Calculated properties

- FeSi-type CoGe, neutral Ge monovacancy, simulation box of 32 atoms: LDA (remark: doubtful: the moment doesn't fit the electron count, so bands are partly filled on this k-mesh) total magnetic moment per cell 3.062 μ_B, maximum local spin moment 0.417 μ_B
- WMoSe$_2$Te$_2$ (P$\bar{6}$m2), neutral antisite Te on the W sublattice, 24-atom cell, μ$_i$ = μ$_i$(pure element): PET-OMat-S (machine-learned potential) (remark: doubtful: it includes the strain energy of another functional's geometry) defect formation energy 4.2 eV
- PtSeTe (P3m1), neutral antisite Pt on the Te sublattice, 27-atom cell, μ$_i$ = μ$_i$(pure element): PBEsol defect formation energy 1.4 eV
- SnGe$_9$ (Cm), neutral Ge monovacancy (site 6 of 9), supercell of 30 atoms, under tin-rich conditions: MACE-MPA-0 (machine-learned potential) defect formation energy 1.7 eV
- ZnCl$_2$ (R$\bar{3}$m), two-dimensional crystal, number of layers: 4: HSE06@PBE calculated band-gap energy 5.7 eV
- TaW6 (C2/m), (001) surface, 7.0 Å film: r2SCAN electron work function 4.1 eV
- ferroelectric LiNbO3 (R3c), (11-20) surface, 10.3 Å film: HSE06@PBE calculated band-gap energy 5.1 eV; vs experimental value: bulk LiNbO3 (R3c): band gap = 4.0 eV (approximate value)
- HfBiZn (P4/mmm): PBEsol unit-cell edge length a 3.234 Å, c-axis lattice parameter 12.59 Å, density 11.42 g/cm^3, avg. NN distance r$_{NN}$ 3.030 Å, minimum interatomic distance 2.849 Å
- LaCu$_2$Sn$_2$ (P4/nmm): PET-OMAD-S (machine-learned potential) volume per atom 21 Å3/atom; vs experimental value: volume = 20.94 Å³/atom (diffraction)
- NaBaSrO6Cl (F-43m): PBEsol volume per atom 12 Å3/atom
- HfZr$_3$ (P6$_3$/mmc), Zr-site Na, 8.33% Na doping: PBEsol unit-cell edge length a 6.387 Å, c-axis lattice parameter 5.055 Å, average distance from the dopant site to its 12 nearest neighbors 3.171 Å, ΔV$_{atom}$/V$_{atom}$ 0.274 %
- Fe$_2$CoNi (Pmm2): PBEsol D(E) averaged from about 0.4 eV below to about 0.4 eV above E$_F$ 1.111 states/eV per atom, DOS spin polarization near E$_F$ -27.80 %, maximum local spin moment 2.509 μ_B
- LiAg2Cd (Fm-3m), (110) surface, 9.1 Å film: PBE (remark: doubtful) D(E) averaged from about 0.2 eV below to about 0.2 eV above E$_F$ 0.417 states/eV per atom
- Hf$_2$Zr$_3$O$_{10}$ (I4/mmm): r2SCAN calculated maximum bandgap in the neighbourhood of the Fermi energy 3.873 eV, calculated gap between the highest occupied and lowest unoccupied levels 3.873 eV
- In2PSb (R3m), Ge substituting for In (next to 3 P and 1 Sb), 1 in 14: PBE D(E) averaged from about 0.4 eV below to about 0.4 eV above E$_F$ 0.138 states/eV per atom
- HgZnS$_2$ (P3m1), S-site Cl (site 1 of 6), 1/18 substitution: r2SCAN unit-cell edge length a 3.959 Å, c-axis lattice parameter 20.23 Å, average distance from the dopant site to its 4 nearest neighbors 2.795 Å, ΔV$_{atom}$/V$_{atom}$ 1.193 %
- CdHgS2 (P3m1), (11-20) surface, 4.2 Å film: PBE avg. NN distance r$_{NN}$ 2.476 Å, slab thickness d between the centres of the outermost atoms 2.476 Å, minimum interatomic distance 2.471 Å
- baddeleyite-type TiO$_2$ (P2$_1$/c): PBE calculated band-gap energy 2.2 eV; vs experimental value: TiO2 (anatase, I41/amd): band gap = 3.2 eV (bulk)
- AlAs (110), film thickness 16.2 Å: PBEsol+D3 surface energy σ 1.0 J/m2
- cubic antiperovskite Li$_3$OCl, O-site N, 1/8 substitution: HSE06 calculated maximum bandgap in the neighbourhood of the Fermi energy 3.212 eV, calculated gap between the highest occupied and lowest unoccupied levels 1.998 eV, total magnetic moment per cell 1 μ_B, maximum local spin moment 0.552 μ_B
- Bi$_4$Te$_3$Se$_3$ (R$\bar{3}$m): PBE+D3(BJ) bulk modulus B$_0$ 39 GPa
- α-quartz GeO$_2$ (0001) (P3$_2$21), film thickness 9.6 Å: optB86b-vdW VBM depth below vacuum 8.4 eV
- Fe2MoNi2 (C2/m): PBE magnetization M 1.0 μ_B/atom
- CoAl, thin film exposing the (001) face, slab thickness of about 12 Å, indexed in the ordered cell, Al atoms nearest the surface replaced with Ag: RPBE magnetization M 0.4 μ_B/atom